First-principles data

We ran PET-OMat-S (machine-learned potential) on Y3AsTe2 (P-3m1, No. 164) (biaxially strained by -0.75% in the (0001) plane) and found that its mean atomic volume is 27.6 Å3/atom. We ran PET-OMat-S (machine-learned potential) on Ga5PBi3Sb (Imm2) and found that its mean atomic volume is 30.1 Å3/atom. In experiments on RbAg3Te2 (C2/m), the volume is 28.47 Å³/atom (diffraction). We ran PET-OMat-S (machine-learned potential) on RbAg3Te2 (P-3m1, No. 164) and found that its mean atomic volume is 38.6 Å3/atom. Measurements on ZrSi (Cmcm) find a volume of 17.49 Å³/atom (diffraction). When zirconium monosilicide (Fm-3m, No. 225) is calculated with DFT-LDA, the mean atomic volume is 18.6 Å3/atom.